Computed values

| formula | symmetry | system | theory | remark | cell volume per atom [Å³/atom] | measured |
|---|---|---|---|---|---|---|
| HfMoC<sub>2</sub> | No. 166 | - | DFT-PBEsol | - | 11.1 | - |
| Ba<sub>2</sub>LaNbO<sub>6</sub> | No. 225 | - | PET-MAD-S 1.6 (machine-learned potential) | - | 16.4 | Ba2LaNbO6 (C2/m): volume = 15.61 Å³/atom (300 K, diffraction) |
| 1T-PtSe<sub>2</sub> | No. 164 | - | r2SCAN+rVV10 | - | 21.3 | volume = 20.18 Å³/atom (diffraction) |
| ZB InP | - | +1% biaxial strain in the (001) plane | PET-OMat-S (machine-learned potential) | - | 26.7 | unstrained InP (F-43m): volume = 25.41 Å³/atom (diffraction) |
| TaWMoNi | No. 216 | - | MACE-MPA-0 (machine-learned potential) | - | 15.2 | - |
| cubic BaZrO<sub>3</sub> | No. 221 | +3% biaxial strain in the (001) plane | AM05 | - | 15.4 | unstrained BaZrO3 (Pm-3m): volume = 14.73 Å³/atom (diffraction) |
| In<sub>2</sub>AlPSb<sub>2</sub> | No. 156 | - | PW91 | - | 31.3 | - |
| ordered Ge<sub>0.5</sub>Si<sub>2.5</sub>N<sub>4</sub> | No. 6 | - | MACE-MPA-0 (machine-learned potential) | - | 10.9 | - |
| monoclinic Ni<sub>4</sub>B<sub>3</sub> | - | +2% biaxial strain in the (100) plane | CHGNet 0.3.0 (machine-learned potential) | - | 8.7 | unstrained Ni4B3 (C2/c): volume = 8.52 Å³/atom (diffraction) |
| NbWS<sub>2</sub>Se<sub>2</sub> | No. 187 | +3% uniaxial strain along [11-20] | GFN1-xTB (tight binding) | - | 17.6 | - |
| CaFeO<sub>2</sub> | No. 123 | - | DFT-PBE | - | 11.9 | volume = 12.69 Å³/atom (diffraction) |
| zinc-blende GaAs | F-43m | - | DFT (r2SCAN) | - | 22.7 | volume = 22.59 Å³/atom (diffraction) |
| CoCu | No. 221 | - | MEAM (force field) | - | 11.7 | - |
| GeBi<sub>4</sub>Te<sub>7</sub> | No. 164 | -1.5% biaxial strain in the (0001) plane | GFN1-xTB (tight binding) | - | 28.6 | - |
| ZnSbBiO | No. 129 | at 3 GPa | DFT (r2SCAN) | - | 19.5 | - |
| Ag<sub>2</sub>InScO<sub>4</sub> | No. 164 | +2% biaxial strain in the (0001) plane | PET-MAD-S 1.6 (machine-learned potential) | - | 14.7 | - |
| AlNbO<sub>4</sub> | No. 115 | - | DFT (r2SCAN) | - | 9.8 | - |
| rocksalt HgTe | - | - | DFT (LDA) | - | 25.6 | HgTe (F-43m): volume = 33.50 Å³/atom (diffraction) |
| HfO2 | Pca21 | -1% uniaxial strain along [100] | DFT-PBEsol | - | 10.9 | unstrained HfO2 (P21/c): volume = 11.53 Å³/atom (diffraction) |
| simple cubic Sn | - | - | SCAN | - | 28.4 | Sn (I41/amd): volume = 27.06 Å³/atom (298 K, diffraction) |
| B2 RuAl | No. 221 | -3% biaxial strain in the (001) plane | CHGNet 0.3.0 (machine-learned potential) | - | 13.2 | unstrained RuAl (Pm-3m): volume = 13.39 Å³/atom (diffraction) |
| CuLaOTe | No. 129 | - | DFT-PBEsol | - | 19.6 | - |
| Ba<sub>3</sub>ZrTi<sub>2</sub>O<sub>9</sub> | No. 35 | -0.8% biaxial strain in the (100) plane | rigid-ion Morse (force field) | doubtful | 13.3 | - |
| ordered Zr<sub>0.25</sub>Ti<sub>0.75</sub>O<sub>2</sub> | No. 21 | - | PBEsol+U | - | 12.1 | - |